Compound; Space group; Case; Method; Atomic volume [Å³ per atom]; measured
HfZr2TiO8; I-42m; -1.5% uniaxial strain along [100]; DFT (r2SCAN); 10.9; -
W4Se5Te3; Cm; +2.4% biaxial strain in the (100) plane; SevenNet-0+D3(BJ) (machine-learned potential); 22.7; -
GaAlP2; P3m1; at 2 GPa; PW91; 20.6; -
RbBr; Pm-3m; -2% biaxial strain in the (001) plane; DFT (LDA); 30.3; unstrained RbBr (Fm-3m): volume = 40.65 Å³/atom (diffraction)
layered perovskite Na2La2Ti3O10; -; at 2 GPa; DFT (PBEsol); 12.1; Na2La2Ti3O10 (I4/mmm) at ambient pressure: volume = 12.36 Å³/atom (diffraction)
cubic Cs3Sb; Fm-3m; -2% uniaxial strain along [110]; PET-OMat-S (machine-learned potential); 50.9; -
GeZrO4; Cmmm; -; DFT (PBE); 11.5; GeZrO4 (I41/a): volume = 10.41 Å³/atom (diffraction)
HfSi3O8; P2/m; -; DFT (PBE); 9.2; -
TbNi4As12; Im-3; -; DFT (PBE); 18.0; -
LiNiOS; R3m; at 16 GPa; MACE-MPA-0 (machine-learned potential); 10.1; -
Ta2B; P-3m1; -; DFT (PBE); 14.6; Ta2B (I4/mcm): volume = 13.56 Å³/atom (diffraction)
CoPt3Ge4; Pm; -; SevenNet-l3i5 (machine-learned potential); 15.9; -
Zn5SSe2Te2; R3m; +1.2% uniaxial strain along [11-20]; PET-MAD-S 1.6 (machine-learned potential); 24.5; -
ScPO4; P3_121; at 15 GPa; PET-OMat-S (machine-learned potential); 9.8; ScPO4 (I41/amd) at ambient pressure: volume = 10.50 Å³/atom (diffraction)
CrMoN2; P-3m1; -; SevenNet-l3i5 (machine-learned potential); 9.5; -
GeSe2; P-3m1; -; rVV10; 23.6; -
Cd3HgSe2Te2; Pmm2; -; MACE-MPA-0 (machine-learned potential); 33.6; -
Hf3MoN2; Amm2; -; MACE-MPA-0 (machine-learned potential); 14.7; -
BaFCl; P4/nmm; +2.25% biaxial strain in the (001) plane; DFT (PBEsol); 22.9; unstrained BaFCl (P4/nmm): volume = 23.56 Å³/atom (diffraction)
AuCu3-type YSn3; -; -; DFT (r2SCAN); 25.9; -
SnGeO4; P-42_1m; -; SevenNet-l3i5 (machine-learned potential); 11.2; -
Fe4CoPt5; P4/mmm; -1.5% uniaxial strain along [100]; EAM (force field); 12.8; -
TiVO4; I-4m2; at 12 GPa; DFT (PBEsol); 10.1; -
HfZrS4; I41/a; -; PET-OMAD-S (machine-learned potential); 20.2; -